Compound & Space group & System & Functional & Result & lab value \\
\hline
Hf9Mn4P & P63/mmc & - & DFT (PBE) & length of lattice vector a 8.384 Å; length of lattice vector c 8.341 Å & - \\
H-LaBO$_3$ & - & -1% axial strain in the [001] direction & DFT (PBE) & length of lattice vector a 4.199 Å; cell length b 5.130 Å; length of lattice vector c 6.364 Å; calculated density 5.037 g/cm3; mean nearest-neighbour (NN) spacing 1.586 Å; shortest O–X distance (X in the first shell) 1.381 Å & LaBO3 (P21/m): a = 6.348, b = 5.084, c = 4.186 Å (diffraction, on the paper's own axes); unstrained LaBO3 (high-temperature monoclinic, P21/m): density 5.12 g/cm³ (X-ray density) \\
HfSnS$_2$Se$_2$ & P3m1 & pressurized to 4 GPa & PBE+D3(BJ) & length of lattice vector a 3.638 Å; length of lattice vector c 11.36 Å; calculated density 6.621 g/cm3; mean nearest-neighbour (NN) spacing 2.581 Å; shortest Sn–X distance (X in the first shell) 2.569 Å; maximum first-shell bond length around tin 2.659 Å & - \\
MoReS$_2$Se$_2$ & P$\bar{6}$m2 & +1.6% (0001) biaxial strain & PBE+D3(BJ) & length of lattice vector a 3.203 Å; length of lattice vector c 12.37 Å; calculated density 7.616 g/cm3; mean nearest-neighbour (NN) spacing 2.473 Å; shortest Se–X distance (X in the first shell) 2.531 Å; maximum first-shell bond length around selenium 2.531 Å & - \\
δ′-NbN & - & - & DFT (PBEsol) & length of lattice vector a 2.957 Å; length of lattice vector c 5.506 Å; calculated density 8.515 g/cm3; mean nearest-neighbour (NN) spacing 2.193 Å; shortest Nb–X distance (X in the first shell) 2.193 Å; maximum first-shell bond length around niobium 2.193 Å & a = 2.968, c = 5.535 Å (δ (NbN II), hexagonal, X-ray powder diffraction); NbN (NaCl type, Fm-3m): density 8.371 g/cm³ (298 K, theoretical, from lattice constants) \\
ordered YIn$_{1.5}$Ga$_{0.5}$As$_3$ & Pmm2 & pressurized to 4 GPa & DFT (PBEsol) & length of lattice vector a 3.989 Å; cell length b 5.430 Å; length of lattice vector c 11.81 Å; calculated density 6.759 g/cm3; mean nearest-neighbour (NN) spacing 2.746 Å; ⟨d$_{NN}$⟩ (As site, 6-fold coordination) 2.803 Å & - \\
TiWO$_5$ & Amm2 & -4.5% (100) biaxial strain & DFT (PBE) & length of lattice vector a 3.810 Å; cell length b 3.653 Å; length of lattice vector c 12.27 Å; calculated density 6.064 g/cm3; mean nearest-neighbour (NN) spacing 1.851 Å; shortest W–X distance (X in the first shell) 1.775 Å & - \\
La$_2$VGe$_6$ & C2/m & - & DFT (PBE) & length of lattice vector a 8.636 Å; cell length b 8.838 Å; length of lattice vector c 10.44 Å; cell angle beta (conventional cell) 102.0 deg & - \\